First-principles data

PET-OMat-S (machine-learned potential) gives Ga5AlSb6 in P31m an isotropic shear modulus μ (Hill approximation) of 27.59 GPa, a Hill-averaged Young's modulus of 68.54 GPa, a C11 of 83.97 GPa, a C12 of 29.48 GPa, a C13 of 19.47 GPa and a C33 of 94.18 GPa.
SevenNet-l3i5 (machine-learned potential) gives CoNi3Si4 in No. 6 (at 8 GPa) a cell volume per atom of 12 A^3/atom.
PW91 gives SrFe2P2 in No. 139 an average DOS within approximately ±0.2 eV of the Fermi level of 0.474 states/eV per atom.
MACE-MPA-0 (machine-learned potential) predicts that KNa2AgO2 in No. 107 has a ΔHf of -1.1 eV per atom.
PBEsol gives Rh a cell volume per atom of 13 A^3/atom. Experiment gives it a volume of 13.75 Å³/atom (diffraction).
MACE-MPA-0 (machine-learned potential) predicts that ScLuGa2O6 in P-3m1 (remark: without LO-TO splitting) has a maximum zone-center phonon frequency (no LO-TO splitting) of 651 cm-1.
PBE gives ordered NbAs0.125P0.875 in No. 5 (+0.75% biaxial strain in the (001) plane) an E_strain of 2.151 meV/atom and an average of the two in-plane principal stresses (tension taken as positive) of 3.037 GPa.
SevenNet-l3i5 (machine-learned potential) predicts that BaSrNI in No. 160 has a C44 of 15.33 GPa, a νH of 0.297, a longitudinal sound speed in the polycrystalline material of 3.420 km s⁻¹, a polycrystalline shear wave velocity of 1.836 km s⁻¹ and a Debye temperature ΘD from the average sound velocity of 195.8 K.
r2SCAN gives TlNbSn2 in No. 186 an average DOS within approximately ±0.2 eV of the Fermi level of 0.506 states/eV per atom.
r2SCAN+D3(BJ) gives Ca2TlTaO6 in No. 123 (remark: doubtful: the gap is so narrow that the bands may be inverted) a hole effective mass (harmonic mean over directions) of 0.486 mₑ.
PBEsol gives CoNiGeSi in No. 99 (+3% biaxial strain in the (100) plane) a c-axis length of 4.922 Å, a theoretical density of 7.556 g/cm3, a mean nearest-neighbour distance of 2.370 Å, a d_min(Co–first shell) of 2.352 Å, a distance from cobalt to the furthest atom in its first coordination sphere of 2.722 Å and an out-of-plane strain normal to (100) of -4.929 %.
PBEsol gives Ga4SbAs3 in P-43m a ΔHf of -0.2 eV per atom.